MgCu3S2TeSe (Pm, no. 6) was studied in r2SCAN meta-GGA, where its mean atomic volume equals 21.1 A^3/atom.

Within TASK, GeHfO3 (Pm-3m) (at 12 GPa) is found to have an electron band mass of 0.31 m0.

Sc8ZrN6 (R-3, no. 148) was studied in DFT (PBEsol), where its lowest zone-center optical phonon frequency (negative if imaginary) equals 157.7 1/cm.

Within DFT-LDA, AgPtCu2 (P2/c, no. 13) is found to have a N(E) within ~0.2 eV of EF of 0.382 states/eV per atom.

Zn2Sb2O7 (C2/m, no. 12) (+2.4% uniaxial strain along [001]) was studied in r2SCAN meta-GGA, where its electron band mass equals 0.29 m0.

Ni2AuCuSn4 (P-3m1, no. 164) was studied in r2SCAN meta-GGA, where its N(E) within ~0.2 eV of EF equals 0.395 states/eV per atom.

Within r2SCAN meta-GGA, orthorhombic MnAl6 (-1.6% uniaxial strain along [010]) is found to have an a-axis length of 7.492 Å, a unit cell dimension b of 6.302 Å, a c lattice constant of 8.792 Å, a density of 3.470 g/cc, a mean distance to the closest neighbouring atom of 2.470 Å and a smallest first-neighbour distance of manganese of 2.397 Å. As measured, MnAl6 (Cmcm) has a = 7.552, b = 6.498, c = 8.87 Å (on the paper's own axes). As measured, unstrained MnAl6 (Cmcm) has a density of 3.307 g/cm³ (X-ray).

Within r2SCAN meta-GGA, MnRhCoGe (F-43m, no. 216) (+2% uniaxial strain along [111]) is found to have a net magnetic moment μ of 1.26 μB per atom. As measured, MnRhCoGe (LiMgPdSn-type (Y-type) cubic Heusler, F-43m) has a saturation moment per atom of 1.225 μB (5 K, vibrating sample magnetometry up to 50 kOe).

Within DFT (PBEsol), SrZrSbPO8 (Cm, no. 8) is found to have an electron band mass of 0.83 m0.

Within HSE06 hybrid DFT, BaPb2Te3 (P-3m1, no. 164) is found to have a density of 6.896 g/cc, a mean distance to the closest neighbouring atom of 3.321 Å, an a-axis length of 4.729 Å, a c lattice constant of 23.24 Å and an average distance from the Pb site to its 6 nearest neighbors of 3.292 Å.

Within PBEsol+SOC, A15 Nb3Pt (Pm-3n, no. 223) (-3% biaxial strain in the (110) plane) is found to have a N(E) within ~0.2 eV of EF of 1.174 states/eV per atom.

Within PET-MAD-S 1.6 (machine-learned potential), HfAl2F8 (C2/m, no. 12) (remark: without LO-TO splitting) is found to have a highest optical phonon frequency at Γ of 646 1/cm.

RuNiAg2Al6 (Amm2, no. 38) was studied in HISS, where its computed electronic band gap equals 0.00 eV.

Ge7Si (Cm, no. 8) (+0.75% uniaxial strain along [100]) was studied in r2SCAN meta-GGA, where its mean atomic volume equals 22.5 A^3/atom.

Within HSE06+D3, ZrSn2S4Se2 (Cm, no. 8) (+0.8% uniaxial strain along [010]) is found to have a computed electronic band gap of 1.28 eV.

Within r2SCAN meta-GGA, InAl2C (P63/mmc, no. 194) (at 2 GPa) is found to have a N(E) within ~0.2 eV of EF of 0.117 states/eV per atom.

ZrRuSi (P-62m, no. 189) (+3.6% shear strain between [1-100] and [0001]) was studied in WC, where its N(E) within ~0.2 eV of EF equals 0.472 states/eV per atom.

Within WC, In3Ga4AlAs8 (Pm) (+2% biaxial strain in the (010) plane) is found to have a computed electronic band gap of 0.00 eV.

Within RS-DDH, Pb2CdI6 (P-31m, no. 162) is found to have a computed min. direct gap of 3.544 eV.

Within DFT (PBEsol), Mg4ZrAg5 (P4/mmm, no. 123) is found to have an E_f of -0.21 eV atom⁻¹.

InNbCN (P-6m2, no. 187) was studied in TPSS (remark: doubtful: it includes the strain energy of another functional's geometry), where its E_f equals 0.08 eV atom⁻¹.

V6NiGa (Pm-3) was studied in SevenNet-0 (machine-learned potential), where its vL (polycrystal) equals 5.757 km s⁻¹, its transverse elastic wave velocity in the polycrystal equals 2.567 km s⁻¹ and its θD from the mean sound velocity equals 363.4 K.

Within PET-OMat-S (machine-learned potential), CaMgCoGa2 (P4/mmm, no. 123) is found to have an elastic modulus C44 of 6.23 GPa and a ν (Hill average) of 0.324.

Within DFT (PBEsol), MoSn4 (I-42m, no. 121) is found to have a mean atomic volume of 23.5 A^3/atom.